First-principles data

HISS run on intermetallic Mn2FeGa (space group P4/mmm, No. 123) (remark: doubtful: it relaxed to a cell whose proportions differ from the given one's by over 8%) finished: magnetic moment = 2.8 μB/atom [expt.: Mn2FeGa (tetragonal Heusler (D0_22-type), I4/mmm): saturation moment per atom 0.1775 μB (5 K, magnetometry)]
rVV10 run on Fe3CoPd2 (space group P4/mmm) finished: magnetic moment = 1.8 μB/atom
mBEEF run on Ba1 Ca1 Fe1 O6 Sr1 (space group F-43m, No. 216) finished: magnetic moment = 0.4 μB/atom
DFT (PBEsol) run on Mg1 Mn6 Se5 Te2 (space group R3m, No. 160) (remark: not the ground state) finished: magnetic moment = 2.1 μB/atom
DFT (PBEsol) run on intermetallic GdFe2 (space group F-43m, No. 216) finished: magnetic moment = 1.0 μB/atom [expt.: GdFe2 (Fd-3m): saturation moment per atom 1.309 μB (polycrystal, 5 K, SQUID magnetometry)]
r2SCAN meta-GGA run on cobalt iridium silicide (Co2IrSi3) (space group P4/mmm, No. 123), lattice fixed to that of Ru2IrSi3 finished: magnetic moment = 0.4 μB/atom
WC run on intermetallic Cu2Co2PtNi (space group P4/mmm, No. 123) finished: magnetic moment = 0.7 μB/atom
MS-PBEl run on Ce3GaN (space group Pm-3m) finished: magnetic moment = 0.5 μB/atom